Computed values

At the r²SCAN level, ordered Ta$_{0.75}$Nb$_{0.25}$Ru in I4/mmm, No. 139 shows a mean atomic volume of 15.9 A^3/atom.
At the rev-vdW-DF2 level, Hf$_{3}$PtSe$_{8}$ in P$\bar{3}$m1, No. 164 (-4.5% biaxial strain in the (0001) plane) shows a mean atomic volume of 22.7 A^3/atom.
According to DFT-LDA, AtI$_{7}$Pb$_{4}$ in Cm, No. 8 has a mean atomic volume of 39.4 A^3/atom.
At the PET-OMat-S (machine-learned potential) level, AgAuSn$_{4}$ in R$\bar{3}$m, No. 166 shows a mean atomic volume of 26.1 A^3/atom.
At the PET-MAD-S 1.6+D3(BJ) (machine-learned potential) level, BaGe$_{7}$P$_{10}$ in P1, No. 1 shows a mean atomic volume of 21.6 A^3/atom.
According to GGA-PBEsol, Hg$_{3}$Ru$_{2}$Y in P6/mmm, No. 191 has a mean atomic volume of 20.1 A^3/atom.
At the SevenNet-0+D3(BJ) (machine-learned potential) level, ordered Sc$_{0.125}$In$_{0.75}$Ga$_{0.125}$N in P3m1, No. 156 shows a mean atomic volume of 15.0 A^3/atom.
According to r²SCAN, AsBa$_{4}$BrTe$_{2}$ in I4/mmm, No. 139 has a mean atomic volume of 41.7 A^3/atom.
According to GGA-PBEsol, AlCZr$_{3}$ in Pm$\bar{3}$m, No. 221 (-0.5% biaxial strain in the (001) plane) has a mean atomic volume of 17.8 A^3/atom.
At the MACE-MPA-0 (machine-learned potential) level, C$_{4}$CrNb$_{2}$Ta in C2/m, No. 12 shows a mean atomic volume of 10.7 A^3/atom.
According to DFT-LDA, Al2CS in I-42d has a mean atomic volume of 14.9 A^3/atom.
At the r²SCAN level, lanthanum monoantimonide in P4/mmm, No. 123 shows a mean atomic volume of 31.3 A^3/atom. Experiment gives LaSb (Fm-3m) a volume of 34.17 Å³/atom (diffraction).